At the r2SCAN, from the Fermi surface level, BaCo2Si2 [P21/c] shows a ⟨ħω_p⟩ of 2.04 eV.
According to r2SCAN+rVV10, SnTeO₄F₂ [Pbcn, no. 60] has a magnetic moment of 0.00 μB/atom.
At the HSE06 level, Li₂La₈Si₆O₂₅ [P3, no. 143] shows a calculated E_g (direct) of 5.52 eV and a calculated E_g (with SOC) of 5.45 eV.
According to r2SCAN, NaTi2O3 [P-3m1] has an incompressibility of 145 GPa.
According to derived from HSE06 and from a hydrogen-like model (on r2SCAN's band mass), B on Si's site in MgBeSi2As4 [I-4] has an energy distance of the dopant acceptor level from the valence or conduction band edge, whichever is closer of 0.07 eV.
At the r2SCAN level, a helium interstitial in Y₄Pd₇Pt₈ [P4/m, no. 83] (remark: in a cell of 38 atoms) shows an interstitial helium binding energy of -1.12 eV and a ΔV on adding one He atom of 3.4 Å3.
At the PBEsol ΔSCF, scaled to measurement level, Li8Ba3Ca3Si4N12 [C2] shows an estimated position of the lowest-energy 4f–5d absorption of trivalent cerium of 2.30 eV.
At the r2SCAN level, ZnSc₅Nb₆O₂₄ [P1̄, no. 2] shows a calculated E_gap of 0.75 eV.
At the r2SCAN level, Ag₃HgRu₄O₁₂ [C2/m, no. 12] shows a volume of 13.1 Å^3/atom.
At the r2SCAN level, K₄Mo₁₄N₂₁ [P6̄, no. 174] shows a magnetic moment of 0.00 μB/atom.
According to r2SCAN+rVV10, MnZn₆In₁₆PbSn₈Sb₃₂ [P4̄2m, no. 111] (remark: the magnetic order is undecided) has a largest atom-resolved magnetic moment of 4.21 μB, a J_s of 0.03 T, a modulus of the electron spin polarization P(E_F) of 28 % and an E(lowest non-FM order) − E(FM) of -1 meV per magnetic atom.
According to r2SCAN+rVV10, La₄Si₂PO₈Cl [P2₁, no. 4] has a shear modulus G of 23 GPa and a Young's modulus of 61 GPa.
According to r2SCAN, ZnSiTeO₆ [P312, no. 149] has an E_ST(h⁺) of 0.75 eV and a hole polaron level above the VBM of 1.95 eV.
According to r2SCAN, LiIr [P6̄m2, no. 187] has a volume of 13.2 Å^3/atom. Measurements on it find a volume of 13.36 Å³/atom (diffraction).
According to HSE06, Tl₂Ag₅In₅(SO₄)₁₂ [P2/m, no. 10] has a calculated E_gap of 3.69 eV.
At the r2SCAN+U level, Fe₃BO₆ [Pnma, no. 62] shows a shear modulus G of 94 GPa and a Young's modulus of 244 GPa.
At the r2SCAN+rVV10 level, ordered Cu₂Sn₀.₅Si₀.₅Te₃ [P1, no. 1] shows a calculated E_gap of 0.07 eV.
According to r2SCAN, Ga₇TcSi₈O₂₈ [P1, no. 1] has a largest atom-resolved magnetic moment of 2.18 μB and a J_s of 0.10 T.
At the B3LYP level, BeCd₇SnSi₇As₁₂P₄ [P1, no. 1] shows a volume of 24.1 Å^3/atom.
At the r2SCAN level, NiRu2Al3 [Cmmm] shows an incompressibility of 205 GPa.
According to r2SCAN, Pd₃Sn₂Ge [Pnma, no. 62] has a density of 9.44 g/cm^3, a signed distance to the hull of all other phases (positive above) of 28 meV/atom, an E_coh of 4.21 eV/atom and a Fermi-level density of states of 0.26 per eV per atom.
According to r2SCAN, B₂AsP [Pna2₁, no. 33] has a calculated E_g (direct) of 1.34 eV.
According to r2SCAN+rVV10, Cs₂S (cesium sulfide) [I4/mcm, no. 140] has a density of 3.97 g/cm^3, a signed distance to the hull of all other phases (positive above) of 163 meV/atom and an E_coh of 2.66 eV/atom. In experiments on Cs2S (Pnma), the density is 4.19 g/cm³ (direct density measurement) and the cohesive energy is 2.74 eV per atom (heats of formation).
According to r2SCAN+rVV10, KYNb₂Cl₁₂ [P4/mcc, no. 124] has a magnetic moment of 0.00 μB/atom.